DFT results

PBEsol predicts that Mg2Dy (P63/mmc) has a mean density of states in a window of roughly ±0.2 eV centred on E$_F$ of 2.591 states/eV per atom, a degree of spin polarisation around E$_F$ of -70.02 % and a maximum local spin moment of 4.630 μ_B.
PBE predicts that C15 YIr2 (Fd-3m) has a mean density of states in a window of roughly ±0.2 eV centred on E$_F$ of 0.596 states/eV per atom.
r2SCAN predicts that Fe$_2$Co$_3$ (I4/mmm) has a mean density of states in a window of roughly ±0.2 eV centred on E$_F$ of 0.413 states/eV per atom, a degree of spin polarisation around E$_F$ of -35.58 % and a maximum local spin moment of 2.954 μ_B.
LDA gives TiTa$_2$NbC$_4$ (Cmmm) ((001) biaxial strain, ε = +1.6%) a mean density of states in a window of roughly ±0.2 eV centred on E$_F$ of 0.323 states/eV per atom, a strain energy per atom of 11.24 meV/atom and an average in-plane normal stress (+ tensile, − compressive) of 10.63 GPa.
vdW-DF2 gives hexagonal close-packed Lu (pressurized to 4 GPa) a mean density of states in a window of roughly ±0.2 eV centred on E$_F$ of 1.678 states/eV per atom.
PBEsol predicts that fcc Co has a mean density of states in a window of roughly ±0.2 eV centred on E$_F$ of 1.190 states/eV per atom, an average Fermi velocity of 3.688 10⁵ m/s, a degree of spin polarisation around E$_F$ of -73.49 % and a maximum local spin moment of 1.680 μ_B. In the lab, Co (cubic close-packed (fcc), nanocrystalline, Fm-3m) shows an ordered moment of 1.8 μB (film, 21.6 nm, for Co, 300 K, SQUID magnetometry).
PBEsol gives TaTiO$_4$ (Cmmm) (in the TaNbO$_4$ lattice) a mean density of states in a window of roughly ±0.2 eV centred on E$_F$ of 0.503 states/eV per atom.
r²SCAN+rVV10 gives MoReTe$_4$ (P$\bar{6}$m2) (pressurized to 1 GPa) a mean density of states in a window of roughly ±0.2 eV centred on E$_F$ of 0.316 states/eV per atom and a degree of spin polarisation around E$_F$ of 79.50 %.
r²SCAN+rVV10 predicts that Cu2CoPtAl4 (Cmmm) has a mean density of states in a window of roughly ±0.2 eV centred on E$_F$ of 0.218 states/eV per atom, a degree of spin polarisation around E$_F$ of 1.78 % and a maximum local spin moment of 1.118 μ_B.
PW91 predicts that Ti2TaAlRu4 (P4/mmm) has a mean density of states in a window of roughly ±0.2 eV centred on E$_F$ of 0.192 states/eV per atom.
SCAN predicts that ordered Sr$_{0.5}$Ca$_{0.5}$RuO$_3$ (I$\bar{4}$2m) has a mean density of states in a window of roughly ±0.2 eV centred on E$_F$ of 0.812 states/eV per atom.
revPBE predicts that Zn$_4$Te$_3$O (P$\bar{4}$3m) (remark: doubtful) has a mean density of states in a window of roughly ±0.2 eV centred on E$_F$ of 0.109 states/eV per atom.
r2SCAN gives LiTaF$_3$ (P6$_3$/mmc) (under uniaxial strain of -2.4% in the [1$\bar{1}$00] direction) a mean density of states in a window of roughly ±0.2 eV centred on E$_F$ of 0.959 states/eV per atom, a strain energy per atom of -0.018 meV/atom and a tension-positive uniaxial stress of -0.021 GPa.
r2SCAN predicts that Os (P63/mmc) (+2.25% biaxial strain in the (0001) plane, other dimensions held) has a mean density of states in a window of roughly ±0.2 eV centred on E$_F$ of 0.583 states/eV per atom, an average Fermi velocity of 7.817 10⁵ m/s, a strain energy per atom of 41.91 meV/atom and an average in-plane normal stress (+ tensile, − compressive) of 19.96 GPa.
r2SCAN predicts that In4SSeTe4 (C2/m) has a mean density of states in a window of roughly ±0.2 eV centred on E$_F$ of 0.247 states/eV per atom.
LAK gives Zr4C3N (R-3m) (+1.6% biaxial strain in the (10-10) plane) a mean density of states in a window of roughly ±0.2 eV centred on E$_F$ of 0.152 states/eV per atom, a strain energy per atom of 10.21 meV/atom and an average in-plane normal stress (+ tensile, − compressive) of 7.758 GPa.
rev-vdW-DF2 predicts that ordered Sn$_{0.5}$Si$_2$Ge$_{1.5}$C (R3m) has a mean density of states in a window of roughly ±0.2 eV centred on E$_F$ of 0.254 states/eV per atom.
PBEsol gives ordered NiGe$_{0.5}$Si$_{0.5}$ (P2$_1$/m) (pressurized to 5 GPa) a mean density of states in a window of roughly ±0.2 eV centred on E$_F$ of 0.275 states/eV per atom.
vdW-DF-C09 gives B$_2$NSb (P$\bar{3}$m1) a mean density of states in a window of roughly ±0.2 eV centred on E$_F$ of 0.209 states/eV per atom.
LDA predicts that Mo has a mean density of states in a window of roughly ±0.2 eV centred on E$_F$ of 0.618 states/eV per atom, an average Fermi velocity of 8.160 10⁵ m/s, a VRH shear modulus G of 128.8 GPa, an isotropic Young's modulus in the Voigt–Reuss–Hill (VRH) scheme of 336.7 GPa, an elastic constant C$_{11}$ of 511.4 GPa and an elastic constant C$_{12}$ of 181.2 GPa. Experiment gives it a shear modulus of 125.6 GPa (bcc, polycrystal, 293 K), a Young's modulus of 324 GPa (bcc), a C11 of 450 GPa (bcc) and a C12 of 176 GPa (bcc, single crystal, 298 K).
TPSS gives HfNbN$_2$ (P$\bar{6}$m2) ((0001) biaxial strain, ε = +0.5%) a mean density of states in a window of roughly ±0.2 eV centred on E$_F$ of 0.361 states/eV per atom and an average Fermi velocity of 4.467 10⁵ m/s.
PBEsol gives Na$_2$TlBC$_2$ (P$\bar{6}$m2) a mean density of states in a window of roughly ±0.2 eV centred on E$_F$ of 0.254 states/eV per atom.
PBEsol+SOC predicts that bcc Na has a mean density of states in a window of roughly ±0.2 eV centred on E$_F$ of 0.463 states/eV per atom and an average Fermi velocity of 10.66 10⁵ m/s.
PBEsol predicts that Pd$_2$CuSb (P$\bar{6}$m2) has a mean density of states in a window of roughly ±0.2 eV centred on E$_F$ of 0.472 states/eV per atom and an average Fermi velocity of 6.549 10⁵ m/s.